LDA run on GaSe, two-dimensional (2D) nanosheet, under an in-plane biaxial strain of +1% (remark: without LO-TO splitting) finished: highest zone-center phonon frequency = 312 cm-1
PET-OMat-S (machine-learned potential) run on YGaIn3N5 in R3m (remark: without LO-TO splitting) finished: highest zone-center phonon frequency = 633 cm-1
SevenNet-l3i5 (machine-learned potential) run on CuAu-ordered InAgSe2 (remark: without LO-TO splitting) finished: highest zone-center phonon frequency = 186 cm-1; vs observed: InAgSe2 (I-42d): highest zone-centre phonon = 219 cm⁻¹ (single crystal, polarised far-infrared reflectivity at room temperature)
PBE run on VN in P-6m2, using the TaN cell parameters (remark: without LO-TO splitting) finished: highest zone-center phonon frequency = 370 cm-1
PBEsol run on cubic TiSrO3 in Pm-3m, under biaxial strain of +2% in the (001) plane (remark: without LO-TO splitting) finished: highest zone-center phonon frequency = 534 cm-1; vs observed: unstrained TiSrO3 (cubic perovskite, Pm-3m): highest zone-centre phonon = 544 cm⁻¹ (single crystal, 300 K, infrared ellipsometry)
PBEsol run on cubic GeTiO3 (remark: without LO-TO splitting) finished: highest zone-center phonon frequency = 576 cm-1
LDA run on CsCl-type CsBr, under an applied pressure of 1.5 GPa (remark: without LO-TO splitting) finished: highest zone-center phonon frequency = 96 cm-1; vs observed: CsBr (Pm-3m) at ambient pressure: highest zone-centre phonon = 76.39 cm⁻¹ (measured phonon dispersion)
PBEsol run on NiSi2 in Fm-3m, -1.5% uniaxial strain along [001] (remark: without LO-TO splitting) finished: highest zone-center phonon frequency = 348 cm-1
PET-OMAD-S+D3(BJ) (machine-learned potential) run on cubic perovskite HfSrO3 (remark: without LO-TO splitting) finished: highest zone-center phonon frequency = 601 cm-1
PBE run on WTe2, two-dimensional (2D) nanosheet, -1.6% in-plane uniaxial strain perpendicular to the shortest lattice vector (remark: without LO-TO splitting) finished: highest zone-center phonon frequency = 238 cm-1
r2SCAN run on Zn3MgS2Se2 in P3m1 (remark: without LO-TO splitting) finished: highest zone-center phonon frequency = 368 cm-1
PBEsol run on cubic TiPbO3 (remark: without LO-TO splitting) finished: highest zone-center phonon frequency = 487 cm-1; vs observed: TiPbO3 (tetragonal, P4mm): highest zone-centre phonon = 794 cm⁻¹ (single crystal, A1(LO3) mode, Raman)
CHGNet 0.3.0+D3(BJ) (machine-learned potential) run on ScHO2 in Cmc21, under an applied pressure of 6 GPa (remark: without LO-TO splitting) finished: highest zone-center phonon frequency = 2605 cm-1
rev-vdW-DF2 run on HfTe2 in P-3m1, under biaxial strain of +2% in the (0001) plane (remark: without LO-TO splitting) finished: highest zone-center phonon frequency = 173 cm-1
PET-OMat-S (machine-learned potential) run on SnTiS2Se2, two-dimensional (2D) nanosheet (remark: without LO-TO splitting) finished: highest zone-center phonon frequency = 334 cm-1
MACE-MPA-0 (machine-learned potential) run on CdSiCl6, two-dimensional (2D) nanosheet (remark: without LO-TO splitting) finished: highest zone-center phonon frequency = 387 cm-1